Crystal	Symmetry	Case	Theory	Calculated band gap [eV]	experimental value
CdTiO2Cl2	Pmm2	-	GW (G0W0@PBE)	4.17	-
α-quartz SiO2	P3121, #152	-	DFT-HSE06	7.67	band gap = 8.6 eV (XPS valence edge plus core-level electron energy loss onset)
trigonal TiHf2N3	P-3m1, #164	biaxially strained by +4.5% in the (0001) plane	revTPSS	0.00	-
tetragonal Ti2SrBaO6	P4/mmm, #123	uniaxial strain ∥ [001]: -1.5%	revPBE	1.74	Ba0.5Sr0.5TiO3 (alloy, Pm-3m): optical gap = 3.2 eV (film, spin-coated at 8000 rpm on Si, annealed at 850 C, Tauc plot from reflectance)
cubic InBi3N4	Pm-3m, #221	-	DFT (LDA)	0.00	-
triclinic HfGeSi2N4O2	P1, #1	-	LAK	4.12	-
CrNbSe4	-	sheet, -1.2% biaxial strain in its plane	DFT-HSE06	0.00	-
monoclinic SnGe3Si2N8	Pm, #6	-	HSE06@PBE	3.58	-
tetragonal Sn2CaSrO6	P4/mmm, #123	using the SrPbSn2O6 cell parameters	DFT-r2SCAN	2.07	-
trigonal Ga2In2SSe3	P3m1, #156	uniaxial strain ∥ [11-20]: -1%	DFT-HSE06	1.30	-
rhombohedral Bi2Se3	R-3m, #166	+1.6% biaxial strain in (0001), no Poisson relaxation	PBE+D3(BJ)	0.15	unstrained Bi2Se3 (tetradymite, R-3m): band gap = 0.27 eV (298 K)
cubic TiSrO3	Pm-3m, #221	-	GW (G0W0@LDA)	3.47	band gap = 3.2 eV (powder, photoelectrochemical photocurrent spectrum)
orthorhombic ZrTiO4	Cmmm, #65	using the HfZrO4 cell parameters	PW91	1.77	unstrained ZrTiO4 (alloy, Pbcn): band gap = 3.65 eV (diffuse reflectance at room temperature)
tetragonal Ge2CO2	I-4m2, #119	biaxially strained by +1% in the (001) plane	PBE0@PBE	3.41	-
WPtTe4	-	sheet	DFT-HSE06	0.00	-
rhombohedral AgLaO2	R-3m, #166	under an applied pressure of 2.5 GPa	PBE+SOC	2.88	-